[HSE06] rhombohedral CrCsTe2 [#160], biaxially strained by +0.5% in the (0001) plane: computed band gap = 1.0 eV
[r2SCAN] trigonal Au2CaGa2Sr [#164], -2% uniaxial strain parallel to [0001]: lattice constant a = 4.585 Å, lattice constant c = 7.576 Å, density = 7.959 g/cm³, mean distance to the nearest neighbour = 2.851 Å, shortest distance from Ca to its first shell of neighbours = 3.120 Å, longest distance from Ca to its first shell of neighbours = 3.122 Å
[SevenNet-0 (machine-learned potential)] monoclinic C5SeTi6 [#12]: shear modulus (Hill average) = 130.2 GPa, Young's modulus (Hill average) = 323.9 GPa, Poisson's ratio (Hill average) = 0.244, longitudinal speed of sound in a polycrystal = 8.555 km/s, transverse speed of sound in a polycrystal = 4.979 km/s, elastic Debye temperature = 734.3 K
[r2SCAN] tetragonal Ag3HfRhTi [#99]: energy of formation = -0.2 eV per atom
[PBEsol] tetragonal BeGeNa2O4 [#82]: energy of formation = -2.1 eV per atom
[PBEsol+SOC] cubic Cl3Cr [#221], in the MoCl3 lattice: density of states within about 0.2 eV of the Fermi level = 1.297 states/eV per atom, largest spin moment on one atom = 2.885 μB, largest orbital moment on one atom, in size = 0.086 μB [experimental value: unstrained Cl3Cr (R-3): ordered moment 2.86 μB (single crystal, for Cr, 5.5 K, single-crystal neutron diffraction)]
[r2SCAN] cubic Ba2MnNbO6 [#225] (remark: not the ground state): net moment = 0.4 μB per atom
[HSE06] NpH3 [P-3m1], +1.2% biaxial strain in the (0001) plane: computed band gap = 0.0 eV
[MS1] monoclinic Ca4I2PbSe [#10] (remark: doubtful: it includes the strain energy of another functional's geometry): energy of formation = -1.3 eV per atom
[r2SCAN] orthorhombic In2Ni5 [#66], biaxially strained by -1.5% in the (001) plane: longest distance from In to its first shell of neighbours = 2.729 Å, strain normal to the (001) plane = 1.621 %
[PET-OMat-S (machine-learned potential)] tetragonal Co4Fe3Pt [#123]: volume = 12 Å³ per atom
[r2SCAN] orthorhombic Cd3GeS3Te [#38], biaxially strained by -1.5% in the (001) plane: mean electron mass = 0.41 electron masses
[r2SCAN] monoclinic AuV2 [#12], biaxially strained by +0.5% in the (100) plane: longest distance from V to its first shell of neighbours = 3.187 Å, strain normal to the (100) plane = -0.548 %
[HSE06] anticotunnite Mg2Si, +1.6% axial strain along [001] at fixed cross-section: density of states within about 0.4 eV of the Fermi level = 0.137 states/eV per atom
[MACE-MPA-0 (machine-learned potential)] orthorhombic Co4Ge2Si2V3 [#71] (remark: without LO-TO splitting): top optical phonon = 444 cm⁻¹
[LDA] InBi [P4/nmm] (remark: doubtful): density of states within about 0.2 eV of the Fermi level = 0.273 states/eV per atom, mean Fermi velocity = 5.940 10⁵ m/s
[r2SCAN] orthorhombic Ni5Rh3 [#65]: volume = 12 Å³ per atom
[r2SCAN] tetragonal GaPtTi4 [#97], biaxially strained by +0.8% in the (110) plane: density of states within about 0.2 eV of the Fermi level = 1.234 states/eV per atom, energy relative to the unstrained cell = 0.581 meV/atom, mean in-plane stress, positive in tension = 0.833 GPa
[r2SCAN] LiAgAlInS4 [I-4]: energy of formation = -1.0 eV per atom
[r²SCAN+D3(BJ)] orthorhombic C2HCl5 [#62], +2.4% uniaxial strain parallel to [001]: mean electron mass = 1.75 electron masses
[GW (G0W0@PBE)] InAlPAs [P3m1]: computed band gap = 1.9 eV
[PBEsol] orthorhombic GeLiN [#62]: density = 2.085 g/cm³, mean distance to the nearest neighbour = 1.786 Å, lattice constant a = 9.220 Å, lattice constant b = 3.644 Å, lattice constant c = 8.871 Å, mean distance from the Ge site to its first shell of neighbours = 1.683 Å
[MACE-MPA-0 (machine-learned potential)] cubic Ba2O6PdZr [#225] (remark: without LO-TO splitting): top optical phonon = 653 cm⁻¹
[r²SCAN+D3(BJ)] C8H6S2 [P21/c], -1.5% uniaxial strain along [001]: energy relative to the unstrained cell = 0.023 meV/atom, uniaxial stress, positive in tension = -0.031 GPa
[GW (G0W0@r²SCAN)] tetragonal Br4Rb2S [#139], under +1.5% shear between [100] and [001]: computed smallest direct gap = 4.409 eV
[PET-OMat-S (machine-learned potential)] tetragonal Cr3Nb5 [#123]: elastic constant C44 = 16.54 GPa, Poisson's ratio (Hill average) = 0.417, longitudinal speed of sound in a polycrystal = 5.368 km/s, transverse speed of sound in a polycrystal = 2.029 km/s, elastic Debye temperature = 273.1 K
[PBEsol] orthorhombic K2MnS2 [#72], +0.75% uniaxial strain parallel to [100]: net moment = 1.0 μB per atom
[BEEF-vdW] cubic C2Co6GaMg [#225], +1.5% uniaxial strain parallel to [111]: density of states within about 0.2 eV of the Fermi level = 0.650 states/eV per atom, spin polarisation near the Fermi level = -42.23 %, largest spin moment on one atom = 0.220 μB
[r2SCAN] tetragonal CsO4Rb2Re [#82]: hole mass (harmonic mean over directions) = 3.998 m_e
[OFR2] LuZnGe [P63/mmc] (remark: doubtful: it relaxed to a cell whose proportions differ from the given one's by over 8%): energy of formation = -0.6 eV per atom
[r2SCAN] Zr5Ru4Co [P4/mmm]: volume = 17 Å³ per atom
[rSCAN] YFeO3 [R-3c] (remark: doubtful: it includes the strain energy of another functional's geometry): energy of formation = -2.7 eV per atom